| Crystal | Space group | Case | Method | Remark | Cell volume per atom [Å³ per atom] | experiment |
|---|---|---|---|---|---|---|
| MnPt5 | Cmmm | - | SOGGA | - | 14.5 | - |
| In3GaTe2SeS | Cm | - | rVV10 | - | 32.4 | - |
| Cd2AsI | I-42d, No. 122 | 2 GPa | CAM-B3LYP | - | 32.8 | - |
| cubic TiS2 | Fd-3m, No. 227 | - | r2SCANh | - | 19.6 | TiS2 (C2/m): volume = 39.12 Å³/atom (diffraction) |
| Ca4As2HBr | R-3m | - | DFT-r2SCAN | - | 25.5 | - |
| La2Pb2S3OCl2 | Pm, No. 6 | - | DFT-r2SCAN | - | 30.5 | - |
| γ′-TiCo3 | - | -2.4% (110) biaxial strain | PET-OMat-S (machine-learned potential) | - | 11.1 | unstrained TiCo3 (Pm-3m): volume = 11.80 Å³/atom (diffraction) |
| Pb2CdSnS4 (lead cadmium tin sulfide) | R3m, No. 160 | - | OFR2 | - | 23.8 | - |
| GaAlAs2 | Pmm2 | - | DFT-PBEsol | - | 22.8 | - |
| Ca-Y-Sn compound CaYSn2 | P4/mmm, No. 123 | - | DFT-HSE06 | - | 27.3 | - |
| PdNiIn2 | Fm-3m | - | DFT-r2SCAN | - | 16.4 | - |
| CuC4N2H4Cl2 | C2/m, No. 12 | - | vdW-DF | - | 12.7 | volume = 11.75 Å³/atom (295 K, diffraction) |
| CaZrGeO5 | C2/c, No. 15 | -0.8% (001) biaxial strain | DFT-PBEsol | - | 13.2 | - |
| Cu2O3 | Fdd2 | - | DFT-r2SCAN | - | 9.8 | - |
| Sc-Pd-Ag-Au compound Sc4Pd4Ag3Au | Imm2, No. 44 | - | DFT-r2SCAN | - | 17.6 | - |
| AgNO3 | P21212, No. 18 | - | DFT-PBEsol | - | 12.8 | AgNO3 (Pbca): volume = 12.97 Å³/atom (diffraction) |
| MgSnPbTe3 | Imm2 | - | DFT-r2SCAN | - | 31.4 | - |
| NaLi2LaP2 (sodium lithium lanthanum phosphide) | P-3m1, No. 164 | - | DFT-r2SCAN | - | 19.1 | - |
| Y2Se3 (yttrium selenide) | P-3m1, No. 164 | - | DFT-PBEsol | - | 25.7 | - |
| Y4ZnSi3 (yttrium zinc silicide) | P4/mmm, No. 123 | - | PET-OMat-S (machine-learned potential) | - | 21.8 | - |
| TaZr2 | I4/mmm | - | vdW-DF2 | - | 23.0 | - |
| Ba2Ag5LaSe5S | Cm, No. 8 | - | DFT-PBEsol | - | 24.8 | - |
| Sc2InN3 | Pmmm | - | DFT (LDA) | - | 11.3 | - |
| Cu-Al compound CuAl7 | Fm-3m, No. 225 | - | DFT-PBEsol | - | 15.4 | - |
| TiGeO4 | Cmmm | at 10 GPa | SCAN+rVV10 | - | 9.5 | - |
| Y-Cu-Zn compound YCu4Zn2 | I4/mmm, No. 139 | - | DFT-HSE06 | - | 15.0 | - |
| Na2H2ClF3 | Pm, No. 6 | - | DFT-PBEsol | - | 14.5 | - |
| Sc-Nb-Mn compound ScNb2Mn3 | P4/mmm, No. 123 | 8 GPa | DFT-HSE06 | doubtful: the cells may be in different spin or electronic states, so their differences needn't come from the stated change | 17.0 | - |
| SrCAs2 | R-3m | - | DFT (LDA) | - | 31.8 | - |
| MgCd3S2Se2 | R3m, No. 160 | +1% (0001) biaxial strain | DFT-HSE06 | - | 21.2 | - |
| Ba2ZrTiSe6 (barium zirconium titanium selenide) | Fm-3m, No. 225 | - | MACE-MPA-0 (machine-learned potential) | - | 27.6 | - |
| Ta-V-Mo-Ru compound TaVMoRu | F-43m, No. 216 | - | vdW-DF2 | - | 16.2 | - |